At the vdW-DF3-opt2 level, ThSi2-type YSi2 in I41/amd (+1% biaxial strain in the (110) plane) shows a density of states within about 0.2 eV of the Fermi level of 0.369 states/eV per atom, an energy relative to the unstrained cell of 2.132 meV/atom and a mean in-plane stress, positive in tension of 1.821 GPa.
According to DFT-HSE06, HgPbZn2S3Se in Cm has a computed band gap of 2.03 eV.
At the PBEsol+SOC level, Mn3FeAl4 in P4/mmm shows a computed band gap of 0.00 eV.
At the MACE-MPA-0 (machine-learned potential) level, CaCd2O3 in Cmmm shows a volume of 15.4 Å³ per atom.
According to DFT-r2SCAN, Ti2CoIrGe2 in Pmc21 has a density of states within about 0.4 eV of the Fermi level of 0.697 states/eV per atom, a shear modulus (Hill average) of 85.62 GPa, a Young's modulus (Hill average) of 223.2 GPa, a Poisson's ratio (Hill average) of 0.304, a longitudinal speed of sound in a polycrystal of 5.668 km/s and a transverse speed of sound in a polycrystal of 3.010 km/s.
At the MS0 level, MnIrCoPb in F-43m shows a volume of 15.3 Å³ per atom.
At the DFT-r2SCAN level, Pd3S in Cmcm shows a volume of 15.8 Å³ per atom.
At the DFT-HSE06 level, BaWN3 in C2/m shows a computed smallest direct gap of 2.076 eV.
At the PET-OMAD-S (machine-learned potential) level, Ga2In4P5As in P3m1 shows a bulk modulus of 66 GPa.
According to rVV10, C26H12F2N2O4 in P21/c (remark: doubtful: the cell isn't fully relaxed) has a volume of 10.1 Å³ per atom. In the lab, it shows a volume of 10.64 Å³/atom (295 K, diffraction).
According to mBEEF, Rh4AuMg3 in I41/amd has a density of states within about 0.4 eV of the Fermi level of 0.789 states/eV per atom.
According to DFT-HSE06, L21 NbCo2Al has a net magnetic moment of 0.51 μB per atom. Measurements on NbCo2Al (Fm-3m) find a saturation moment per atom of 0.338 μB (L2_1).
According to DFT (LDA), Sc3PtGaAl2SnGe in Ima2 (remark: doubtful: it includes the strain energy of another functional's geometry) has a formation energy of -0.83 eV per atom.
According to DFT-r2SCAN, MnGeF6 in P-1 has a net magnetic moment of 0.00 μB per atom.
At the DFT-PBEsol level, BaAgAlGa2 in Imm2 shows a density of states within about 0.2 eV of the Fermi level of 0.415 states/eV per atom.
According to DFT-HSE06, Ti3Si in Fm-3m has a bulk modulus of 140 GPa.
At the DFT-r2SCAN level, CsNaBr2 in P4/nmm shows a volume of 38.3 Å³ per atom.
According to DFT-r2SCAN, Zn7BeSe7Te in P3m1 has a mean electron effective mass of 0.14 electron masses.
At the BEEF-vdW level, Nb2CSe2 in R-3m (remark: doubtful: it includes the strain energy of another functional's geometry) shows a formation energy of -0.79 eV per atom.
According to DFT-r2SCAN, CdSc2SiO6 in R3 has a computed smallest direct gap of 4.321 eV.
According to r2SCAN+D3(BJ), arsenic(III) sulfide in P-1 (+1% biaxial strain in the (001) plane) has a hole mass (harmonic mean over directions) of 1.312 m_e, an energy relative to the unstrained cell of 0.814 meV/atom and a mean in-plane stress, positive in tension of 0.586 GPa.
According to DFT-PBEsol, CeCdPO in R-3m has a density of 6.620 g/cm³, a mean distance to the nearest neighbour of 2.399 Å, a lattice constant a of 4.069 Å, a lattice constant c of 31.45 Å and a mean distance from the Cd site to its 4 nearest neighbours of 2.619 Å.
According to DFT-PBEsol, CoPd2 in Immm (spins 90° spiral) (remark: doubtful) has an energy relative to the parallel start of 61.63 meV per Co atom.
According to DFT-r2SCAN, copper(I) hexafluoroantimonate in Fm-3m (remark: doubtful) has a density of states within about 0.2 eV of the Fermi level of 0.292 states/eV per atom.